First-principles data

crystal  symmetry  system  method  remark  result  lab value
Pd₂₁Ge₈  I4₁/a  neutral V_Ge center, 16f position, fractional coordinates 0.1, 0.05, 0.68, germanium-rich environment  r²SCAN  -  formation energy 2.45 eV  -
ordered Hf₀.₅Zr₀.₅O₂  Pc  (V_O + V_Zr) complex, ordered alloy  HSE06  the host may rearrange around v_O–v_Zr(+1); the host may rearrange around v_O–v_Zr(0)  ε(+/0) − E_v 1.35 eV; E_c − ε(+/0) 4.23 eV  -
beta-tellurium(VI) oxide  -  Cuᵢ center  r2SCAN with HSE06 band edges  further charges may be stable  PL FWHM (300 K, electron capture, initial charge +3) 0.56 eV  -
Pt₂Si₀.₇₅Sn₂.₂₅  P6₃/mmc  substitutionally disordered alloy  r²SCAN  -  mean atomic volume 20.3 A^3/atom  -
MgCa₃O₄(010)  Pmmm  outermost layer CaMgO₂, subsurface Ca₂O₂ and, on the other side, outermost layer Ca₂O₂, subsurface CaMgO₂  r²SCAN  -  average surface energy 0.78 J/m^2; E_CBM − E_SS (lowest unoccupied surface state) 1.29 eV; average tensile surface stress (τ_11 + τ_22)/2 2.1 N/m  -
Sc₂CaS₄  Pnma  Li_Ca center  r2SCAN with HSE06 band edges  further charges may be stable  ε(0/−) − E_v 0.04 eV; E_c − ε(0/−) 2.23 eV  -
moganite (silicon dioxide)  -  Siᵢ center, under the most favorable growth conditions for the defect  r2SCAN with HSE06 band edges  further charges may be stable  defect formation energy at mid-gap 5.33 eV  -
PtP2S6  C2  (001) surface, ending in 3 S over P  r2SCAN+rVV10  -  Δz of surface S (positive away from the slab center) 0.01 Å  -
RbSbF6  R-3  (01-12) surface, ending in F over F, from the bulk band edges  HSE06  -  electron affinity (EA) 3.64 eV  -
CsSmSiS4  P212121  Si on S's site, site 4a at 0.12 0.07 0.22, in the growth that favours it most  r2SCAN+rVV10 with HSE06 band edges  -  defect formation energy at mid-gap 2.89 eV  -
thortveitite-type lutetium disilicate  -  V_Si center, under the most favorable growth conditions for the defect  r2SCAN with HSE06 band edges  -  E_f(q = -2, E_F = E_VBM) 12.73 eV; E_f(q = -3, E_F = E_VBM) 16.86 eV; E_f(q = -4, E_F = E_VBM) 20.63 eV  -
cadmium(II) telluride  -  (F_Te + V_Cd) complex  HSE06  -  ε(+/−) − E_v 0.34 eV; E_c − ε(+/−) 1.18 eV  -
Nb3SiGa  P4/mbm  random alloy  r²SCAN  -  mean atomic volume 16.3 A^3/atom  -
SrNb4O6  P4/mmm  (101) surface, ending in NbO (out of NbO2) over Nb (out of SrNb), NbO2 and SrNb  r²SCAN  -  workfunction 2.94 eV  -
1T-ZrS2  P-3m1  (0001) surface, ending in S over Zr, from the bulk band edges  HSE06  -  ionisation energy 6.86 eV  ZrS2 (P-3m1): ionisation energy 6.9 eV (single crystal, (001) face, photoemission threshold)
orthorhombic magnesium silicon nitride  -  V_N center, site at 0.11 0.16 0.42, multiplicity 4, Wyckoff letter a  r2SCAN with HSE06 band edges  -  0–0 transition energy for hole capture starting from charge state 0 3.67 eV; E_rel (h⁺ capture at q = 0) 0.89 eV; avg. phonon energy (h⁺ capture at q = 0) 71 meV; Huang–Rhys factor (lower bound) for hole capture in the 0 charge state 12.6; classical barrier for nonradiative hole capture in charge state 0 2.16 eV; emission peak energy for radiative hole capture in charge state 0 2.78 eV  -
ordered ZnTe₀.₇₅Se₀.₂₅(100)  P-43m  outermost layer a half-occupied layer of Zn, subsurface 2 Te, from the bulk band edges  HSE06  -  electron affinity (EA) 3.37 eV  -
In₂PbS₄(100)  Pnma  outermost layer S, subsurface In  r²SCAN  -  filled surface-state position with respect to the VB maximum 0.26 eV; isotropic surface stress f (tensile positive) 0.2 N/m  -
antiperovskite SnCa₃O(210)  Pm-3m  outermost layer a half-occupied layer of CaSn, subsurface Ca₂O, from the bulk band edges  r²SCAN  -  electron affinity (EA) 2.76 eV  -
Sr₂Cr₀.₅Al₀.₅TaO₆  Fm-3m  substitutionally disordered alloy  r2SCAN+U  The cell didn't keep the structure that is given, since the atoms of one kind of site moved 0.14 Å together, so its values are those of a distorted form  formation enthalpy -3.33 eV/atom  -
Al₂MgSiN₄  I-42m  B_Si center  r2SCAN with HSE06 band edges  further charges may be stable  PL FWHM (300 K, electron capture, initial charge 0) 0.67 eV  -
BaAgAsS3  C2/m  (11-1) surface, ending in half a plane of S over As, from the bulk band edges  HSE06  -  ionisation energy 6.26 eV  -
C₁₄H₂₀CuN₄O₁₂Zn(-111)  P-1  outermost layer H, subsurface H, O, H₂O₂, H and C₂H  r2SCAN+rVV10  -  Δz of surface H (positive away from the slab center) -0.05 Å  -
CdSe₀.₅Te₀.₅  P6₃mc  substitutionally disordered alloy  r2SCAN+rVV10  -  mixing energy 11.2 meV/atom; Ω (regular solution model) 0.089 eV per shared site; density ρ 5.71 g/cm^3; relative volume deviation from Vegard's law -0.2 %  -
silver metasilicate  P2₁2₁2₁  Cl_O center, 4a site at x = 0.1, y = 0.94, z = 0.96, in equilibrium with the competing phases the host would decompose into  r2SCAN with HSE06 band edges  -  defect formation energy at mid-gap 2.48 eV  -
Al₂CS  I-42d  S_Al center, under the most favorable growth conditions for the defect  r2SCAN with HSE06 band edges  -  E_f(q = +3, E_F = E_VBM) 3.69 eV; E_f(q = +2, E_F = E_VBM) 3.71 eV; E_f(q = +1, E_F = E_VBM) 4.10 eV; E_f(q = 0, E_F = E_VBM) 5.24 eV; E_f(q = -1, E_F = E_VBM) 7.16 eV  -
manganese(II) orthogermanate(111)  Pbam  outermost layer 2 O, subsurface MnO  r2SCAN+U  -  isotropic surface stress f (tensile positive) 1.6 N/m  -
CrGeS₃  P2₁/m  -  r2SCAN+rVV10  -  single-layer electron affinity 5.42 eV; vertical distance between the top and bottom atoms of a layer 5.74 Å; strain ε of the layer when freed from the bulk 0.0 %; basal spacing of the crystal 8.70 Å; shortest interlayer contact 3.68 Å  -
MgMnC₂O₆(01-12)  R-3  outermost layer a half-occupied layer of C₂O₂, subsurface 2 O  r2SCAN+U  -  isotropic surface stress f (tensile positive) 1.0 N/m  -
Bi₆SeO₁₂  R-3  Biᵢ center, in equilibrium with the competing phases the host would decompose into  r2SCAN with HSE06 band edges  further charges may be stable  defect formation energy at mid-gap 2.35 eV  -
MgNb2O6  Pbcn  interstitial H  DD-RSH-CAM  -  ε(+/0) − E_v 4.71 eV; E_c − ε(+/0) 1.82 eV; ε(0/−) − E_v 6.43 eV; E_c − ε(0/−) 0.10 eV  -
potassium difluorophosphate(210)  Pnma  outermost layer F, subsurface OF, from the bulk band edges  r²SCAN  -  ionisation energy 7.70 eV  -